At the r2SCAN level, Tl2AuLi3 [P3m1, No. 156] shows a spin polarisation of the current, negative for the minority spin of 0.00 %, a lowest plasma frequency of any direction of 5.78 eV, a highest plasma frequency of any direction of 6.82 eV, a resistivity times mean free path of 13.2 10⁻¹⁶ Ω m², a resistivity times mean free path, along the best axis of 11.2 10⁻¹⁶ Ω m² and a resistivity times mean free path, along the worst axis of 14.4 10⁻¹⁶ Ω m².
At the r²SCAN+U level, BaMn2O9As2 [C2, No. 5] shows a density of 4.41 g/cm³ and an energy above competing phases of 30 meV/atom.
According to vdW-DF-cx, CdAg2SiSe2S2 [C2, No. 5] has a computed least direct gap of 0.81 eV.
According to HSE06, chalcopyrite silver aluminium telluride has a volume of 30.8 Å³/atom. When it is measured, the volume is 29.31 Å³/atom (diffraction).
At the r²SCANh level, Cd2Sn2As3P [C2] shows a volume of 27.4 Å³/atom.
At the r²SCAN+rVV10 level, CdDyKTe3 [Cmcm, No. 63] (remark: 4f levels left out) shows a computed band gap of 1.77 eV.
According to r2SCAN, Ga6Fe6Sc [Immm, No. 71] has a volume of 13.8 Å³/atom. In the lab, it shows a volume of 13.99 Å³/atom (diffraction).
According to rev-vdW-DF2, Y2TeSe2 [Pnma, No. 62] has a density of 5.93 g/cm³ and an energy above competing phases of 1 meV/atom.
According to r²SCAN+rVV10, NbAs [I41md] has a transmittance of daylight through a film 10 nm thick of 23 %, a plasmonic quality −ε1/ε2 at 633 nm of 0.00, a reflectance at 633 nm of 51 % and a contrast of the reflectance between polarisations at 633 nm of 2 points.
At the r2SCAN level, the (01-12) surface plane of Zr2PS [R3m, No. 160] shows a surface energy of 1.03 J/m2.
According to r²SCAN+rVV10, the (0 0 1) surface plane of R-116 [C2/m, No. 12] has an ionization potential of 9.73 eV.
According to anisotropic Eliashberg theory in r²SCAN, Sc5Li3S8 [R-3m, No. 166] has a superconducting temperature by anisotropic Eliashberg theory in r2SCAN of 0.0 K.
At the Meep, on r²SCAN with the gap of HSE06 level, K2TeO3 [P-3] shows an efficiency of a flat lens's zone at 532 nm of 14 %.
At the r2SCAN level, the (1 0 1) surface plane of Sn2AlZr5 [I4/mcm, No. 140] shows a work function of 3.68 eV.
At the r2SCAN level, the (1 1 2) surface plane of Pd4Pr2P3 [I-4m2, No. 119] shows a surface energy of 1.24 J/m2.
At the r2SCAN level, the (1 0 1) surface plane of La2SiP [Cmcm, No. 63] shows a surface energy of 0.76 J/m2.
According to r²SCAN+rVV10, from the Fermi surface, Pt2Mo [Immm, No. 71] has a mean plasma frequency of 6.06 eV.
At the PBEsol, for the best-conducting or the mean polarisation level, Au2La3N [Cmcm, No. 63] (wavelength: 633, thickness: 10) (remark: above a zero of ε1 at 2.43 eV that is too damped to count) shows an energy of the lowest plasmon for the best-conducting or the mean polarisation of 11.05 eV.
According to an optimally tuned hybrid (PBE-based), Sc2CdO4 [Fd-3m, No. 227] has a tuned share of exact exchange at short range of 26.1 % and a spread of the Wannier function that it's tuned on of 1.19 Å².
At the r2SCAN level, Th5Ge4As [Immm, No. 71] shows a magnetic moment of 0.00 μB/atom.
At the linear response in r²SCAN level, ThNbC2 [Pnma] shows an electron-phonon coupling λ of 0.44.
According to r2SCAN, MnCd3Te4 [I-42m, No. 121] has a largest atomic moment of 4.40 μB, a magnetisation of 0.00 T and a lead of parallel spins over the best other order of -7 meV per magnetic atom.
At the r2SCAN level, tetrapalladium sulfide [P-421c, No. 114] shows a magnetic moment of 0.00 μB/atom.
According to r2SCAN, Al8Cu4Ca [I4/mmm, No. 139] has a resistivity at 300 K of a square wire 8 nm wide in r2SCAN of 26.1 μΩ cm.
According to r²SCAN+rVV10, the (0 1 3) surface plane of Rh4Sc5Si6 [Immm, No. 71] has a work function of 3.91 eV.
According to phonons alone in r²SCAN, at 300 K, HfTi2O [Cmmm] has a mean free path of electrons at 300 K in r2SCAN of 7.0 nm.
According to r2SCAN, Mn3TlS6 [P-3m1, No. 164] has a shear modulus of 15 GPa and a Young's modulus of 38 GPa.
At the r2SCAN level, MoTaN [P4/nmm, No. 129] shows a density of 13.06 g/cm³, an energy above competing phases of 17 meV/atom, a cohesive energy of 6.98 eV/atom and a states at Fermi level of 0.24 per eV per atom.
At the r²SCAN, with independent particles level, IrMnSi [Pnma, No. 62] shows a film's extinction coefficient k at 365 nm of 2.44 and a film's refractive index n at 365 nm of 3.00.
At the r2SCAN level, the (1 1 1) surface plane of SrB2S4 [P21/c, No. 14] shows a surface energy of 0.35 J/m2.
At the r²SCAN+rVV10 level, SnInS3 [R-3, No. 148] shows a computed band gap of 0.68 eV.
At the r²SCAN+rVV10 level, Cu8K3Te2S4 [C2/m, No. 12] shows a bulk modulus of 47 GPa.